First-principles data

crystal	space group	system	measured	method	remark	result
antiperovskite SnCo<sub>3</sub>C	Pm-3m	-	-	DFT-PBEsol	-	D(E) averaged from about 0.2 eV below to about 0.2 eV above E<sub>F</sub> 0.806 states/eV per atom; spin polarization near E<sub>F</sub> -15.69 %; largest local spin magnetic moment μ<sub>spin</sub> 0.550 Bohr magnetons
tin monosulfide	-	2D slab	-	SCAN	-	electron affinity 2.99 eV
Bi<sub>3</sub>In<sub>5</sub>	I4/mcm	-	-	DFT (LDA)	-	average volume per atom 27.0 Å³ per atom
Fe<sub>6</sub>LiGe<sub>3</sub>Si	R3m	-	-	revTPSS	-	magnetic moment per atom 1.04 μB/atom
SnGeSe2	Pmn21	+1.6% biaxial strain in the (010) plane	-	DFT-HSE06	-	calculated E<sub>g</sub> (direct) 1.321 eV
zinc-blende BP	F-43m	-1% uniaxial strain along [110]	-	DFT-PBE	-	E(ε) − E(0) 1.424 meV atom⁻¹; longitudinal stress in uniaxial tension (+) or compression (−) -3.858 GPa
CrAgMgF<sub>6</sub>	P321	-	-	DFT-r2SCAN	-	largest local spin magnetic moment μ<sub>spin</sub> 2.860 Bohr magnetons
ordered In<sub>0.5</sub>Ga<sub>0.5</sub>As	P3m1	-	In0.5Ga0.5As (alloy): band gap = 0.8 eV (polycrystal, 100 K, direct, n = 5e16 to 2.5e18 cm-3, photoconductivity)	mBJ	-	calculated energy gap 0.35 eV
Co3NiC2	Pm	-2.4% biaxial strain in the (001) plane	-	DFT-PBEsol	-	maximum first-shell Ni–neighbour separation r<sub>max</sub> 1.913 Å; out-of-plane strain ε<sub>⊥</sub> for the (001) orientation 3.019 %
magnesium germanium nitride	P3m1	(0001)-plane biaxial strain: -2.25%, cell clamped out of plane	-	DFT-PBEsol	-	mean nearest-neighbour distance 1.863 Å; maximum first-shell N–neighbour separation r<sub>max</sub> 2.120 Å
CrTiC<sub>2</sub>	R-3m	(11-20)-plane biaxial strain: +1.5%, cell clamped out of plane	-	DFT-PBEsol	doubtful	E(ε) − E(0) 8.957 meV atom⁻¹
Ta3AlC2	P63/mmc	-	-	LAK	-	D(E) averaged from about 0.4 eV below to about 0.4 eV above E<sub>F</sub> 0.157 states/eV per atom
ordered Ga<sub>0.5</sub>Al<sub>0.5</sub>N	P3m1	+3% equibiaxial strain in (0001)	-	HSE06@PBE	-	calculated E<sub>g</sub> (direct) 3.707 eV
Bi<sub>2</sub>Sb<sub>2</sub>Se<sub>3</sub>Te<sub>3</sub>	Cm	-	-	vdW-DF-C09	-	formation energy -0.24 eV per atom
hafnium silicate	Cmmm	-	HfSiO4 (I41/amd): highest zone-centre phonon = 1018 cm⁻¹ (Raman spectroscopy)	DFT-PBEsol	without LO-TO splitting	ω<sub>max</sub>(Γ) 853 cm-1
VPtTe4	P2/m	+2.4% biaxial strain in the (001) plane	-	DFT-PBEsol	-	cell length a 5.838 Å; unit cell dimension b 3.920 Å; cell parameter along the c axis 6.673 Å; mass per unit volume 8.226 g/cm³; mean nearest-neighbour distance 2.691 Å; shortest V–neighbor distance in the first coordination shell 2.678 Å